Computed values

[PET-OMat-S (machine-learned potential)] monoclinic ordered Ta0.5Nb0.5WTe4 (Pm) (remark: doubtful: it relaxed to a cell whose proportions differ from the given one's by over 8%): enthalpy of formation = -0.24 eV/atom
[PBEsol] L10 CoNi (P4/mmm), Fe substituting for Ni, 6.25% Fe: N(E) within ~0.4 eV of EF = 1.156 states/eV per atom, spin polarisation of the electronic states near the Fermi level = -67.47 %, total spin moment ms of the cell = 39.08 μ_B, maximum spin magnetic moment on a single atom = 2.496 μ_B
[r2SCAN] AuCuSnBi (P3m1), neutral Au vacancy, 36-atom cell: N(E) within ~0.4 eV of EF = 0.392 states/eV per atom
[PET-OMat-S (machine-learned potential)] (11-20)-oriented rhombohedral AuAg3 surface (R-3m), 8.8 Å thick: γ_surf = 0.84 J m-2
[WC] (10-10)-oriented hexagonal lithium iodate surface, 14.0 Å thick (remark: doubtful: it includes the strain energy of another functional's geometry): γ_surf = 0.61 J m-2
[LDA] (1 0 0)-oriented orthorhombic magnesium silicon nitride surface, 8.0 Å thick: VBM depth below vacuum = 5.08 eV
[r2SCAN] (11-20)-oriented rhombohedral MgAu2PbSn2 surface (R3m), 6.9 Å thick (remark: doubtful): N(E) within ~0.2 eV of EF = 0.414 states/eV per atom
[r2SCAN] tetragonal ordered Al0.75Ga0.25Se (I-42m): N(E) within ~0.4 eV of EF = 0.074 states/eV per atom
[PBE] (1 0 0)-oriented monoclinic IrCoGeSi surface (P21), 9.4 Å thick: γ_surf = 1.16 J m-2
[WC] hexagonal CoAg (P-6m2): net magnetization = 0.84 μ_B/atom
[PET-MAD-S 1.6 (machine-learned potential)] zinc-blende indium antimonide: volume per atom = 35.0 Å^3/atom [experimental value: volume = 33.85 Å³/atom (diffraction)]
[HSE06] monoclinic GeSi2N4 (Pm), neutral missing nitrogen atom (VN) (site 3 of 8), 28 atoms per supercell (remark: doubtful): total spin moment ms of the cell = 0.000 μ_B, maximum spin magnetic moment on a single atom = 0.000 μ_B
[PBE] CsCl (Pm-3m), (110) surface, 11.2 Å film (remark: doubtful: it includes the strain energy of another functional's geometry): γ_surf = 0.09 J m-2
[PBE] tetragonal TiMoN (I-4m2), carbon-for-nitrogen substitution (CN) (next to 2 Mo and 4 Ti), 10% C doping, +0.8% biaxial strain in the (001) plane: N(E) within ~0.4 eV of EF = 0.666 states/eV per atom
[HSE06@PBE] sodium chloride (NaCl), (110) slab, thickness ≈ 8 Å: calculated minimum vertical band gap = 5.596 eV
[PBEsol] (11-20)-oriented hexagonal CoAgCu2 surface (P-6m2), 3.9 Å thick: mean nearest-neighbour distance = 2.435 Å, distance between the top and bottom atomic planes of the slab = 2.963 Å, shortest interatomic distance = 2.091 Å